compound, space group, functional, remark, volume [Å³ per atom], lab value
GeF4 (germanium(IV) fluoride), #217, HSE06+D3, doubtful: two programs disagree under rVV10, 16, volume 16.50 Å³/atom (diffraction)
W2InGaO8, Imm2, GGA-PBEsol, -, 11, -
In6Te3Se2S, #1, SevenNet-l3i5+D3(BJ) (machine-learned potential), -, 29, -
Sb2O2Se, #139, optB88-vdW, -, 18, -